CsCl-type CoAl by LAK → density of states within about 0.4 eV of the Fermi energy 0.426 states/eV per atom
HfZrN2(11-20) slab (P-6m2, no. 187), 9.4 Å film by PBEsol → density of states within about 0.2 eV of the Fermi energy 0.512 states/eV per atom
GeBi2Te4 (R-3m, no. 166) by rev-vdW-DF2 → atomic volume 32.5 Å³/atom; vs observed: volume 29.61 Å³/atom (diffraction)
Ba2AlAs, (010) film, about 8 Å thick (on the ordered crystal's own axes), with Sn for the outermost Al by revPBE+D3(BJ) → density of states within about 0.2 eV of the Fermi energy 0.849 states/eV per atom
ZnCdIn4S8 (F-43m, no. 216) by MACE-MPA-0 (machine-learned potential) → polycrystalline transverse sound velocity 2.282 km s⁻¹, elastic-constant Debye temperature TD 268.8 K
PdNiGeSi(010) slab (Pmn2_1, no. 31), 17.2 Å film by PBE → average nearest-neighbor distance 2.387 Å, height difference between the highest and lowest nuclei in the film 16.32 Å, minimum distance between any two atoms 2.288 Å
Ba2YTaO6 (Fm-3m, no. 225) by r2SCAN → a 8.462 Å, crystallographic density Dx 7.020 g/cm^3, average nearest-neighbor distance 2.220 Å, minimum distance between any two atoms 1.997 Å; vs observed: a = 8.423 Å (powder, X-ray diffraction)
rhombohedral SbI3, nanosheet, 1 layer by rev-vdW-DF2 → cleavage energy 0.19 J m-2
wurtzite MgTe(11-20) slab, 9.2 Å film by LDA (remark: doubtful: it includes the strain energy of another functional's geometry) → surface energy per unit area 0.42 J m-2
ZrSiN2O(010) slab (Cc, no. 9), 11.5 Å film by HSE06 → computed E_gap 3.77 eV
Cd6SSe5 (Cm, no. 8), tellurium-for-selenium substitution (Te_Se) (site 4 of 5), 1 in 15 by PBE → energy of substitution 0.44 eV
TlScS2 (P6_3/mmc, no. 194), under +1% of biaxial strain in the (0001) plane by PBEsol → a 3.766 Å, unit cell dimension c 14.64 Å; vs observed: unstrained TlScS2 (P63/mmc): a = 3.761, c = 14.942 Å (powder)
RuCuAl4 (I422, no. 97), neutral antisite copper on the ruthenium sublattice (Cu_Ru), 24-atom cell by PBEsol → mean radial shift ⟨Δr⟩ of the defect's first neighbours (negative if inward) 0.005 Å, maximum displacement of a host atom from its unrelaxed position 0.082 Å
Cs3RbBr2I2 (R-3m, no. 166) by PBEsol → reciprocal of the direction-averaged inverse hole effective mass 1.918 m_0
FeRh2Sb(100) slab (I4/mmm, no. 139), 4.0 Å film by PBE → work function φ 4.51 eV
AlCl3, selenium-for-chlorine substitution (Se_Cl) in a sheet, under +1% of biaxial strain in its plane, 4.17% Se by PBEsol → ionization energy 7.17 eV